When gadolinium indate (space group C2/m) is calculated with PBE, the largest local spin magnetic moment μ_spin is 6.772 μ_B.
Experiment gives Ni (Fm-3m) an ordered moment of 0.62 μB (for Ni, neutron scattering). When nickel (collinear AFM, moments changing sign from one (001) plane to the next) is calculated with PBEsol, the largest local spin magnetic moment μ_spin is 0.001 μ_B and the E − E(FM start) is 61.84 meV per Ni atom.
When CsBaVF7 (space group Cmcm) is calculated with r²SCAN, the largest local spin magnetic moment μ_spin is 1.000 μ_B.
We ran vdW-DF-cx on Rb2RuHgF6 (space group Fm-3m) and found that its largest local spin magnetic moment μ_spin is 1.480 μ_B.
We ran PBE on CuZn5O6 (space group Cm) and found that its largest local spin magnetic moment μ_spin is 0.567 μ_B.
When K2CoPtF6 (space group P4/mmm) is calculated with WC, the largest local spin magnetic moment μ_spin is 2.530 μ_B.
When KLiMn2O4 (space group Pmm2) is calculated with PBE, the largest local spin magnetic moment μ_spin is 3.601 μ_B.
We ran WC on VTaO4 (space group Cmc21) (pressurized to 10 GPa) and found that its largest local spin magnetic moment μ_spin is 1.820 μ_B.
We ran WC on WCrO6 (space group P4/mmm) (ε_biax = -3% in the (001) plane) (remark: doubtful) and found that its largest local spin magnetic moment μ_spin is 0.141 μ_B.
We ran HSE06 on CaFeOS (space group Cmc21) (ε_biax = -1.5% in the (001) plane) and found that its largest local spin magnetic moment μ_spin is 3.435 μ_B.
We ran PBE+U on LiTiV2O6 (space group Cm) (-2.4% biaxial strain parallel to (100), zero out-of-plane strain) and found that its largest local spin magnetic moment μ_spin is 1.485 μ_B.
When PbCaFeNbO6 (space group F-43m) is calculated with LAK (remark: not the ground state), the largest local spin magnetic moment μ_spin is 4.180 μ_B.
We ran PBE on Fe7Zn5C3 (space group Pmma) and found that its largest local spin magnetic moment μ_spin is 1.770 μ_B.
When O3-sodium chromite is calculated with r²SCAN (remark: not the ground state), the largest local spin magnetic moment μ_spin is 2.889 μ_B.
Measurements on MnF2 (P42/mnm) find an ordered moment of 5 μB (rutile, for Mn). When rutile MnF2 (space group P42/mnm) is calculated with LDA+U, the largest local spin magnetic moment μ_spin is 4.525 μ_B.
We ran r²SCAN on Li8NiO5F (space group P63) and found that its largest local spin magnetic moment μ_spin is 1.900 μ_B.